Ba2Cu2CoO2S2 (I4/mmm): theory against experiment

Lattice constant a
- measured: 4.064 Å (298 K, time-of-flight neutron powder diffraction)
- calculated, DFT (PBEsol): 3.851 Å
- calculated, r2SCAN meta-GGA: 4.004 Å

Lattice constant c
- measured: 18.887 Å (298 K, time-of-flight neutron powder diffraction)
- calculated, r2SCAN meta-GGA: 19.39 Å
- calculated, DFT (PBEsol): 19.76 Å